According to LDA, a sheet of In6TeS5 (remark: doubtful) has a VBM depth below vacuum of 6.5 eV.
At the LAK level, the rhombohedral ordered SnSe0.5Te0.5(11-20) surface [R-3m, No. 166] (4.3 Å thick) shows a VBM depth below vacuum of 4.8 eV.
At the optB86b-vdW level, a two-dimensional structure of monoclinic WMo2S3Se3 [Cm, No. 8] (2 layers thick) (remark: doubtful) shows a VBM depth below vacuum of 5.0 eV.
At the HSE06@PBE level, the zinc-blende gallium mononitride(110) surface (4.9 Å thick) shows a VBM depth below vacuum of 6.5 eV. Experimentally, GaN (P63mc) has an ionisation energy of 7.5 eV (p-type; sum of electron affinity and band gap).
At the r2SCAN0 level, a two-dimensional structure of monoclinic zinc tungsten oxide [C2/c, No. 15] (1 monolayer) shows a VBM depth below vacuum of 9.4 eV.
According to HSE06@PBE, the (11-20) surface of BaPbSSe [R3m] (4.5 Å film) has a VBM depth below vacuum of 4.8 eV.
According to SCAN, the monoclinic ordered Mg0.8Zn0.2O(100) surface [C2/m, No. 12] (12.9 Å thick) has a VBM depth below vacuum of 4.4 eV.
At the PBE level, the rhombohedral GaAl4As3Sb2(11-20) surface [R3m, No. 160] (4.2 Å thick) shows a VBM depth below vacuum of 5.3 eV.
According to PBE, a two-dimensional structure of rhombohedral ScSbSe2Te [R3m, No. 160] (2 layers thick) (remark: doubtful) has a VBM depth below vacuum of 4.0 eV.
At the PBE level, the (10-10) surface of wurtzite CdS [P63mc] (10.9 Å film) shows a VBM depth below vacuum of 5.9 eV. Experiment gives CdS (P63mc) an ionisation energy of 7.26 eV (photoemission).
According to PBE, a thin film exposing the (110) face of ferric antimonate (thickness t ≈ 7 Å (ordered-cell indices)) has a VBM depth below vacuum of 6.2 eV.
At the rev-vdW-DF2 level, a two-dimensional structure of trigonal Ge2Sc2Se5 [P-3m1, No. 164] (2 layers thick) shows a VBM depth below vacuum of 6.0 eV.
According to PBE, the cubic strontium dihydride(111) surface [Fm-3m, No. 225] (13.5 Å thick) has a VBM depth below vacuum of 4.1 eV.
At the PBE+U+D3(BJ) level, the monoclinic Cu3In2AlO6(100) surface [C2/m, No. 12] (14.1 Å thick) shows a VBM depth below vacuum of 5.7 eV.
According to HSE06, the rhombohedral CdHgSTe(11-20) surface [R3m, No. 160] (4.4 Å thick) has a VBM depth below vacuum of 5.9 eV.
According to LDA, a two-dimensional structure of litharge (plumbous oxide) (3 layers thick) has a VBM depth below vacuum of 4.5 eV.